First-principles data

half-Heusler TiNiSn (space group F-43m) by RPBE => heat of formation -0.5 eV atom⁻¹
hexagonal YMnO3 (space group P63cm) by rev-vdW-DF2 => magnetization M 0.3 μB per atom; vs experiment: YMnO3 (hexagonal, P63cm): saturation moment per atom = 0.04 μB (in a saturating field, average per Mn over oxygen-deficient strained film on Al2O3 with coexisting ferromagnetic and antiferromagnetic regions, SQUID magnetometry)
NbSbO4 (space group Pna21) by revPBE (remark: of the electrons alone, at long wavelengths) => optical index n 2.37, double refraction 0.0434; vs experiment: refractive index = 2.4588 (stibiocolumbite, at 589 nm, greatest principal value, natural mineral, may contain Ta)
hemimorphite (Zn4Si2O7(OH)2·H2O) by HSE06+D3 => volume 11 Å³ per atom; vs experiment: volume = 11.46 Å³/atom (70 K, diffraction)
1T-CrTe2 by MS2 => spin moment of chromium 2.68 μB
Co3Al2Si3O12 (space group Ia-3d) by BLYP => volume 10 Å³ per atom; vs experiment: volume = 9.40 Å³/atom (diffraction)
defect chalcopyrite HgIn2Te4 by revPBE+D3 => volume 34 Å³ per atom; vs experiment: volume = 33.81 Å³/atom (diffraction)
Al2W3O12 (space group Pbcn) by BLYP => shear modulus (isotropic average) 39.7 GPa, Young's modulus (isotropic average) 100 GPa, isotropic Poisson's ratio 0.264, elastic constant C11 102 GPa, elastic constant C12 34.5 GPa, elastic constant C13 39.7 GPa
Ti2InC MAX phase by HSE06+D3 => heat of formation -0.8 eV atom⁻¹
Ag5IO6 (space group R-3c) by GGA-PBEsol => calculated VBM–CBM gap 0.1 eV; vs experiment: band gap = 1.4 eV (optical)
schafarzikite (FeSb2O4) by MS2 => magnetization M 0.0 μB per atom
hcp Tb (space group P63/mmc) by optB86b-vdW => shear modulus (isotropic average) 24.4 GPa, Young's modulus (isotropic average) 61.3 GPa, isotropic Poisson's ratio 0.257, elastic constant C11 73.6 GPa, elastic constant C12 23.3 GPa, elastic constant C13 25.0 GPa; vs experiment: shear modulus = 22.8 GPa (hcp), Young's modulus = 57.5 GPa (293 K), Poisson's ratio = 0.255 (alpha, hcp), C11 = 69.2 GPa (single crystal), C12 = 24.98 GPa (α, close-packed hexagonal, single crystal, 300 K), C13 = 21.79 GPa (α, close-packed hexagonal, single crystal, 300 K)
monoclinic MgWO4 by r2SCANh => calculated VBM–CBM gap 4.7 eV; vs experiment: band gap = 4.06 eV (wolframite, monoclinic)
beta-Ag2Te (space group P21/c) by revPBE => volume 24 Å³ per atom; vs experiment: volume = 22.58 Å³/atom (295 K, diffraction)
CaC2-type KO2 by r²SCAN => spin moment of oxygen 0.32 μB
antifluorite Mg2Ge (space group Fm-3m), on the r2SCAN structure by r2SCAN with independent particles and HSE06's gap (remark: at long wavelengths) => optical index n 3.62, double refraction 0.000; vs experiment: refractive index = 3.73
naquite (FeSi) by B3LYP => spin moment of iron 1.84 μB
wurtzite CdS by RPBE (remark: of the electrons alone, at long wavelengths) => optical index n 2.43, double refraction 0.0149; vs experiment: refractive index = 2.44, size of the birefringence = 0.023 (cadmium yellow pigment)
NaV2O4 (space group C2/c) by BEEF-vdW => magnetization M 0.4 μB per atom
CsPbI2Br (space group Pnma) by rVV10 => heat of formation -1.1 eV atom⁻¹
C54 TiSi2 (space group Fddd) by PET-MAD (a learned potential that was trained on r2SCAN), at its own relaxed structure and not DFT's => volume 14 Å³ per atom; vs experiment: volume = 14.14 Å³/atom (diffraction)
VAu2 (space group Cmcm) by r²SCAN => heat of formation -0.2 eV atom⁻¹
Pd3P2S8 (space group P-3m1), on the r2SCAN+rVV10 structure by r2SCANh => calculated smallest direct gap 2.56 eV
YB6 (space group Pm-3m) by RPBE => cell length a 4.125 Å; vs experiment: a = 4.1 Å (single crystal, X-ray diffraction)